DFT results

Within DFT-r2SCAN, SrCaGe (F-43m, #216) is found to have a V/N of 34.1 Å³ per atom. In experiments on SrCaGe (Pnma), the volume is 30.77 Å³/atom (diffraction).
Within DFT (LDA), Al_In^× in Sc5In2AlN8 (C222, #21) (48-atom simulation cell, with respect to the elemental phases) (remark: doubtful: it includes the strain energy of another functional's geometry) is found to have a formation energy of -2.72 eV.
The (010) surface of InSb3Se6 (P21/m) (4.1 Å film) was studied in HSEsol, where its ionization energy equals 5.58 eV.
LaCoB2 (Cc, #9) was studied in DFT-HSE06 (remark: doubtful: it includes the strain energy of another functional's geometry), where its E_form equals -0.05 eV atom⁻¹.
Ni2AuZn (Pmmn, #59) was studied in PET-OMat-S (machine-learned potential) (remark: without LO-TO splitting), where its highest phonon wavenumber at q = 0 (without LO–TO splitting) equals 230 cm-1.
Sc_V^× in ScV2Ga4 (I4/mmm, #139) (cell size N_atoms = 28) was studied in DFT (LDA), where its mean density of states in a window of roughly ±0.4 eV centred on EF equals 0.623 states/eV per atom, its total spin moment ms of the cell equals 0.000 μ_B and its largest atomic spin magnetic moment equals 0.000 μ_B.
Within DFT-r2SCAN, Sr_K in KAgCl3 (C2/c, #15) (1 in every 6 substituted) is found to have a calculated width of the largest electronic gap close to EF of 3.041 eV and a calculated E_LUMO − E_HOMO of 0.000 eV.
Within HISS, the (010) surface of ScInAl2N4 (C2/m) (7.6 Å film) is found to have a conduction band minimum below the vacuum level of 3.66 eV.
Ce substituting for Nb in rock-salt NbC (Fm-3m) (1 in 16) was studied in DFT-PBEsol, where its mean density of states in a window of roughly ±0.4 eV centred on EF equals 0.368 states/eV per atom.
A (001) film of NiPt (about 8 Å thick) was studied in DFT-HSE06 (remark: doubtful: the cells may be in different spin or electronic states, so their differences needn't come from the stated change), where its mean density of states in a window of roughly ±0.2 eV centred on EF equals 0.341 states/eV per atom, its spin polarization P close to the Fermi level equals -45.78 % and its largest atomic spin magnetic moment equals 1.327 μ_B.
Within DFT-PBEsol, V_Ba^× in Ba2SrPd9 (C2/m, #12) (36-atom simulation cell, with respect to the elemental phases) (remark: doubtful: it relaxed to a cell whose proportions differ from the given one's by over 8%) is found to have a formation energy of 3.05 eV.
The (010) surface plane of Ga3Al2PAs4 (Cm, #8) (thickness t = 4.0 Å) was studied in r2SCAN+D3(BJ)-ATM, where its E_surf equals 0.75 J/m².
Within DFT-r2SCAN, Cd_Al in Ca2Zn3Ga4Al (P-4m2, #115) (1 in every 4 substituted) is found to have a mean density of states in a window of roughly ±0.4 eV centred on EF of 0.289 states/eV per atom.
The (11-20) surface of MgLaCuP2 (P3m1) (8.2 Å film) was studied in DFT-PBEsol, where its E_surf equals 1.00 J/m².
As_Sb^× in Zr10CrSb4As (C2, #5) (cell size N_atoms = 32) was studied in DFT-r2SCAN, where its mean radial shift ⟨Δr⟩ of the defect's first neighbours (negative if inward) equals -0.055 Å and its max. displacement of host atoms equals 0.109 Å.
Within SG4, Ge_Si in a sheet of ScSiSe3 (1 in every 8 substituted) is found to have an ionization energy of 5.89 eV.
CsAc2F7 (Cmmm, #65) was studied in DFT-r2SCAN, where its calculated E_gap equals 6.44 eV.
Within mBJ, a vanadium-on-tungsten substitution in cubic double perovskite barium zinc tungstate (1 in every 4 substituted) is found to have a largest atomic spin magnetic moment of 0.155 μ_B.
Within DFT-PBEsol, LiAg3Bi4Zr2O8Se4 (C222, #21) is found to have an E_form of -1.49 eV atom⁻¹.
V_Au^× in Mg4Pt2PdAu (R-3m, #166) (32-atom simulation cell, with respect to the elemental phases) was studied in SevenNet-0 (machine-learned potential), where its formation energy equals 0.76 eV.
Within DFT-r2SCAN, InAlBP3 (Cm, #8) is found to have a compression modulus of 96 GPa.
Within DFT-HSE06, Mg3Ag3Zn2 (Immm, #71) (remark: doubtful: it includes the strain energy of another functional's geometry) is found to have an E_form of -0.16 eV atom⁻¹.
Within HSE12s, Li_Ga in Sr2RhGa (R3m, #160) (1 in every 7 substituted) is found to have a mean density of states in a window of roughly ±0.4 eV centred on EF of 0.595 states/eV per atom.
Sc_Hf in Ba2LaHfO6 (C2/m, #12) (1 in every 4 substituted) was studied in PET-OMat-S (machine-learned potential), where its substitution energy equals 3.19 eV.
K2C4N4IBr (C2/m) was studied in DFT-r2SCAN, where its compression modulus equals 13 GPa.
La2Bi2O4IBr3 (I4mm, #107) was studied in vdW-DF-C09 (remark: doubtful: it includes the strain energy of another functional's geometry), where its energy of mixing ΔE_mix (reference states: LaBiO2I2 and LaBiO2Br2, both in space group P4mm) equals 23.54 meV/atom.
Within optB88-vdW, the (100) surface plane of CaBe2Ge2-type SrPd2Sb2 (thickness t = 9.3 Å) (remark: doubtful: it includes the strain energy of another functional's geometry) is found to have an E_surf of 0.69 J/m².
Co_Ni in NiAl7 (Fm-3m, #225) (1 in every 4 substituted) was studied in DFT-r2SCAN, where its a-axis length equals 7.792 Å, its average bond length at the dopant site (12 nearest neighbors) equals 2.735 Å and its volume change per atom equals -0.276 %.
The (110) surface plane of Ba2Nb2O7 (C2/m, #12) (thickness t = 12.4 Å) was studied in DFT-HSE06, where its E_surf equals 0.41 J/m².
Pb_Nb in NbTe4 (niobium tetratelluride) (C2/c, #15) (1 in every 6 substituted) was studied in N12, where its calculated E_LUMO − E_HOMO equals 0.000 eV.
Within r2SCAN+SOC, Se substituting for P (3-fold site) in RhNiP (P31m) (1 in 9) is found to have a mean density of states in a window of roughly ±0.4 eV centred on EF of 0.394 states/eV per atom.
Fe3Rh4Cu (P4/mmm, #123) was studied in N12, where its mean density of states in a window of roughly ±0.4 eV centred on EF equals 1.054 states/eV per atom, its spin polarization P close to the Fermi level equals -4.46 % and its largest atomic spin magnetic moment equals 2.986 μ_B.